Simulation summary

tetragonal Pb₂CdCl₂F₄ (space group I4/mmm), pH: 7 | a Pourbaix diagram (r2SCAN+rVV10, with tabulated energies of ions and oxides) | Pourbaix decomposition energy at pH 7 and 0.6 V 0.18 eV/atom | proportion of atoms other than O and H forming aqueous or gaseous species at 0.6 V and pH 7 100 % | Pilling–Bedworth ratio for the O-containing solids formed at pH 7 and 0.6 V 0.0